Simulation summary

* trigonal C2Si (P3m1): Tersoff (force field) V/N 9 Å3/atom
* In4Te2SeS, nanosheet, εxx = +1.5%, other strain components zero, x ∥ shortest lattice vector: HSE06@PBE (remark: doubtful) E_vac − E_VBM 5.7 eV
* fluorite-type CrO2 (Fm-3m): GGA-PBE maximum site-projected spin moment 2.082 μ_B, energy difference ΔE vs. the rutile-type polymorph 277.1 meV/atom
* rhombohedral GeTe, under uniaxial strain of +0.5% in the [11-20] direction: DFT-LDA V/N 26 Å3/atom [expt.: unstrained GeTe (Fm-3m): volume 27.27 Å³/atom (diffraction)]
* orthorhombic Mn2Cr (Fmmm): rSCAN (remark: doubtful) average DOS within approximately ±0.2 eV of the Fermi level 1.098 states/eV per atom, average vF 2.946 10⁵ m/s, spin polarisation in the vicinity of the Fermi level 53.76 %, maximum site-projected spin moment 1.604 μ_B
* orthorhombic Al3MgB8 (Pmmm), +3.6% biaxial strain parallel to (001): PET-MAD-S 1.6 (machine-learned potential) lowest zone-center optical phonon frequency (negative if imaginary) 181.0 1/cm
* tetragonal Sn2PbCaO6 (I-42m): MACE-MPA-0 (machine-learned potential) (remark: without LO-TO splitting) highest optical phonon frequency at Γ 689 1/cm
* monoclinic ZnFeO2 (C2/m): GGA-PBEsol (remark: not the ground state) mean distance d_avg of the 6 nearest atoms from the Zn site 2.129 Å
* orthorhombic AsTaTe4 (Cmmm), at a pressure of 2 GPa: MACE-MPA-0 (machine-learned potential) V/N 29 Å3/atom
* CaLa2FeO6 (R-3): DFT-LDA calculated Eg 0.0 eV
* MoSSe, nanosheet, in-plane εxx = εyy = +1.5%: GGA-PBEsol E_vac − E_VBM 5.7 eV
* monoclinic HfPbO3 (Cm): GGA-PBE mass per unit volume 9.784 g/cm³, average nearest-neighbor distance 2.156 Å, lattice constant a 14.59 Å, unit cell dimension b 3.287 Å, c-axis length 6.142 Å, β (conventional cell) 91.85 degrees